DFT results

HSE06 run on ZnBe2Te3 in P63mc finished: theoretical electronic band gap = 2.73 eV
r2SCAN run on Ta3Nb3Sn2 in Amm2 finished: theoretical electronic band gap = 0.00 eV
HSE06 run on YTaRu4Sn2 in P4/mmm finished: theoretical electronic band gap = 0.39 eV
r2SCAN run on Sc2Hf3N4 in P-3m1 finished: theoretical electronic band gap = 0.00 eV
HSE06 run on SmAcBe2O5 in P21/c (remark: 4f levels left out) finished: theoretical electronic band gap = 5.93 eV
HSE06 run on gamma′-gallium selenide finished: theoretical electronic band gap = 1.70 eV [experiment: GaSe (phase not stated): band gap = 2.02 eV]
r2SCAN+rVV10 run on Li3Mg2Cu3Ge3 in Imm2 finished: theoretical electronic band gap = 0.00 eV
HSE06+D3 run on LiNbMoS4 in P2/m finished: theoretical electronic band gap = 0.92 eV
HSE06 run on spinel magnesium indium oxide finished: theoretical electronic band gap = 3.54 eV
DD-r2SCANH with spin-orbit coupling run on MgWSiO6 in P312 finished: theoretical electronic band gap = 4.30 eV
HSE06 run on Ti3TaFe8AlSi3 in Pm-3m finished: theoretical electronic band gap = 1.84 eV
r2SCAN+rVV10 run on Cd5P2I4 in Pm finished: theoretical electronic band gap = 1.21 eV
DD-r2SCANH with spin-orbit coupling run on NaHgAsS4 in I-4 finished: theoretical electronic band gap = 2.90 eV
HSE06 run on Nb2Co2InSb in P-4m2 finished: theoretical electronic band gap = 0.55 eV
HSE06 run on calcium orthostannate in Pbam finished: theoretical electronic band gap = 4.53 eV [experiment: band gap = 5.05 eV]
G0W0 with spin-orbit coupling run on Ca2TeSe in R-3m finished: theoretical electronic band gap = 3.01 eV
r2SCAN run on LiGa6Si in R-3m finished: theoretical electronic band gap = 0.36 eV
r2SCANh run on NdTiTaO6 in Pc (remark: 4f levels left out) finished: theoretical electronic band gap = 4.91 eV
r2SCAN+rVV10 run on Ba4AgHgSnSb in R3m finished: theoretical electronic band gap = 0.19 eV
r2SCAN+rVV10 run on Ti(TeO3)2 in P21/c finished: theoretical electronic band gap = 3.41 eV
HSE06 run on Cu2HgSiS4 in I-42m finished: theoretical electronic band gap = 1.65 eV
HSE06 run on PbPt2O6 in Pbcn finished: theoretical electronic band gap = 1.72 eV
G0W0 with spin-orbit coupling run on NaSrBr3 in R3c finished: theoretical electronic band gap = 7.17 eV
r2SCAN run on Cs4SnO4 in P-421c finished: theoretical electronic band gap = 3.15 eV
HSE06 run on Fe2VSe3 in P21/m finished: theoretical electronic band gap = 0.55 eV
HSE06 run on MgSi2C2 in P63/mmc finished: theoretical electronic band gap = 1.02 eV
HSE06 run on wurtzite gallium arsenide finished: theoretical electronic band gap = 1.44 eV [experiment: GaAs (F-43m): band gap = 1.35 eV (direct)]
DD-r2SCANH with spin-orbit coupling run on MgZnS2 in I-42d finished: theoretical electronic band gap = 4.77 eV
DD-r2SCANH with spin-orbit coupling run on ZnSi2Se in R3m finished: theoretical electronic band gap = 1.65 eV
HSE06 run on magnesium thioaluminate in Imma finished: theoretical electronic band gap = 4.16 eV [experiment: MgAl2S4 (Pnma): band gap = 4.33 eV (single crystal, 13 K, optical absorption)]
HSE06 run on Ga2Ge2SeS in P3m1 finished: theoretical electronic band gap = 0.87 eV
HSE06 run on diphosphorus trisulfide in P21/c finished: theoretical electronic band gap = 2.80 eV